Calculated properties

crystal & symmetry & experimental value & theory & calculated bandgap energy [eV] \\
\hline
K$_{2}$HgSe & Fm$\bar{3}$m & - & r²SCANh & 2.66 \\
rock-salt TiN & - & band gap 0 eV (rock-salt (B1), a metal, no gap) & r2SCAN & 0.00 \\
Ga$_{3}$Te$_{2}$S & Cmcm & - & HSE06 & 1.38 \\
β-Li$_{2}$SnO$_{3}$ & - & - & r2SCAN & 4.12 \\
PdZrO$_{4}$ & Cmmm & - & HSE06 & 1.79 \\
U$_{3}$V$_{2}$O$_{11}$(SeO$_{4}$)$_{3}$ & C2 & - & HSE06 & 3.64 \\
Cu3TaTe4 & P-43m & - & HSE06 & 1.79 \\
Ba$_{2}$SnB$_{6}$O$_{12}$ & R$\bar{3}$ & - & HSE06 & 4.48 \\
ScAl3O6 & R3 & - & r2SCAN & 5.74 \\
BaSr2BiI3 & P3121 & - & HSE06 & 1.69 \\
Li9B10C10 & R-3m & - & r²SCAN+D4 & 0.00 \\
Sr$_{7}$PbS$_{8}$ & P4/mmm & - & HSE06 & 2.93 \\
Tl4Sr8Nb11ReO40 & P4 & - & r2SCAN & 0.00 \\
CaHf3N4 & Pm-3m & - & r²SCAN+rVV10 & 0.00 \\
olivine-type MgAl$_{2}$S$_{4}$ & - & optical gap 4.33 eV (at 13 K, by optical absorption, on a single crystal) & HSE06 & 4.09 \\
Hf$_{3}$SiO$_{8}$ & I$\bar{4}$2m & - & HSE06 & 6.30 \\